r2SCANh predicts that tetragonal ReBe<sub>16</sub>Sn<sub>15</sub>As<sub>32</sub> [P-4, #81] has an average volume per atom of 22.1 Å3/atom.

r2SCAN+rVV10 gives MgCdTe2 [R3m] an average volume per atom of 34.0 Å3/atom.

r2SCAN+rVV10 gives alpha-GeTe an average volume per atom of 27.2 Å3/atom. Measurements on GeTe (Fm-3m) find a volume of 27.27 Å³/atom (diffraction).

r2SCAN meta-GGA gives trigonal Ag<sub>18</sub>CuN<sub>6</sub>Se<sub>5</sub>O<sub>18</sub> [P3, #143] an average volume per atom of 14.5 Å3/atom.

r2SCAN meta-GGA predicts that orthorhombic HfZr<sub>2</sub>Ir<sub>3</sub> [Immm, #71] has an average volume per atom of 18.1 Å3/atom.

r2SCAN+rVV10 predicts that orthorhombic Ba<sub>3</sub>Ti<sub>3</sub>O<sub>8</sub> [Cmcm, #63] has an average volume per atom of 14.2 Å3/atom.

r2SCAN meta-GGA predicts that BaTb2MgO5 [Immm] has an average volume per atom of 13.9 Å3/atom.

r2SCAN+rVV10 gives orthorhombic Li<sub>4</sub>Ba<sub>3</sub>As<sub>4</sub> [Immm, #71] an average volume per atom of 24.0 Å3/atom.

r2SCAN meta-GGA gives Zr2Ru3Si4 [C2/c] an average volume per atom of 14.8 Å3/atom.

HSE06 hybrid DFT gives tetragonal CrGeO<sub>4</sub> [I4<sub>1</sub>md, #109] an average volume per atom of 9.3 Å3/atom.

r2SCAN+rVV10 predicts that monoclinic ordered CuGaTe<sub>0.5</sub>S<sub>1.5</sub> [C2, #5] has an average volume per atom of 20.3 Å3/atom.

HSE06 hybrid DFT predicts that triclinic Ag<sub>2</sub>CdSiTeSe<sub>3</sub> [P1, #1] has an average volume per atom of 27.4 Å3/atom.

HSE06 hybrid DFT gives orthorhombic Er<sub>2</sub>HfS<sub>5</sub> [Pnma, #62] an average volume per atom of 19.7 Å3/atom.

r2SCAN+rVV10 gives Ca(SCN)2 [C2/c] an average volume per atom of 16.8 Å3/atom. In experiments on it, the volume is 17.37 Å³/atom (diffraction).

r2SCAN meta-GGA predicts that Ag2Al2Sn2Se7 [P1] (no spin) has an average volume per atom of 28.4 Å3/atom.

r2SCAN+rVV10 gives monoclinic InSn<sub>16</sub>(BF<sub>4</sub>)<sub>7</sub>F<sub>28</sub> [Cm, #8] an average volume per atom of 15.3 Å3/atom.

r2SCAN meta-GGA gives Ca2Ir [I4/mcm] an average volume per atom of 25.1 Å3/atom.

r2SCAN+rVV10 gives monoclinic LaYO<sub>2</sub>(O<sub>2</sub>) [Cm, #8] an average volume per atom of 14.0 Å3/atom.

vdW-DF-cx predicts that rhombohedral SnSb<sub>2</sub>Te<sub>4</sub> [R-3m, #166] has an average volume per atom of 31.8 Å3/atom. Measurements on SnSb2Te4 (R-3m) find a volume of 31.94 Å³/atom (diffraction).

r2SCAN meta-GGA gives orthorhombic MoPd<sub>2</sub> [Immm, #71] an average volume per atom of 14.8 Å3/atom.

r2SCAN+rVV10 predicts that AuAsTe [C2/m] has an average volume per atom of 28.1 Å3/atom.

r2SCAN+rVV10 predicts that monoclinic BiInO<sub>4</sub> [P2/c, #13] has an average volume per atom of 13.0 Å3/atom.

r2SCAN meta-GGA gives hexagonal HfPtAl [P-62m, #189] an average volume per atom of 17.4 Å3/atom.

r2SCAN+rVV10 gives Ba2Ga3Ge [Pmm2] an average volume per atom of 27.9 Å3/atom.

r2SCAN meta-GGA predicts that tetragonal ScIn [I4<sub>1</sub>/amd, #141] has an average volume per atom of 23.0 Å3/atom.

r2SCAN meta-GGA gives monoclinic MnP<sub>4</sub> [C2/c, #15] an average volume per atom of 14.9 Å3/atom. Experimentally, MnP4 (P-1) has a volume of 14.60 Å³/atom (diffraction).

r2SCAN meta-GGA gives cubic Sr<sub>6</sub>NbO<sub>8</sub> [Fm-3m, #225] an average volume per atom of 17.2 Å3/atom.

r2SCAN+rVV10 gives trigonal Fe<sub>7</sub>Co<sub>2</sub> [P-3m1, #164] an average volume per atom of 11.3 Å3/atom.

r2SCAN+rVV10 predicts that 3R-ZrCl2 [R3m] has an average volume per atom of 21.4 Å3/atom. In experiments on ZrCl2 (R3m), the volume is 21.33 Å³/atom (diffraction).

HSE06 hybrid DFT gives CaGeN [P4/nmm] an average volume per atom of 15.8 Å3/atom.

r2SCAN meta-GGA predicts that hexagonal Sr<sub>2</sub>Pt<sub>7</sub>Ga<sub>12</sub> [P-6, #174] has an average volume per atom of 17.5 Å3/atom.

r2SCAN meta-GGA predicts that rhombohedral ScU<sub>4</sub>N<sub>5</sub> [R-3m, #166] has an average volume per atom of 14.1 Å3/atom.